Computed values

We ran r²SCAN+U on K2MgCrF6 [P42/mmc] and found that its enthalpy of formation is -3.21 eV atom⁻¹.
We ran r²SCAN on Na2MgGe5 [I-42d] and found that its enthalpy of formation is -0.14 eV atom⁻¹.
Measurements on Co2MnAl (alloy, Pm-3m) find a formation enthalpy of -110.4 kJ/mol (298 K, high-temperature direct synthesis calorimetry). We ran PBE on L21 Co2MnAl and found that its enthalpy of formation is -0.34 eV atom⁻¹.
When osmium tetraphosphide [P21/c] is calculated with r²SCAN, the enthalpy of formation is -0.46 eV atom⁻¹.
We ran r²SCAN on gadolinium dioxycarbonate [Cmcm] and found that its enthalpy of formation is -2.99 eV atom⁻¹.
When rhombohedral perovskite mercury titanate [R3c] is calculated with r²SCAN, the enthalpy of formation is -2.10 eV atom⁻¹.
When MAB phase Mo2AlB2 [Cmmm] is calculated with r²SCAN, the enthalpy of formation is -0.48 eV atom⁻¹.
We ran PBE on ZrCo3Ni2 [P6/mmm] and found that its enthalpy of formation is -0.20 eV atom⁻¹.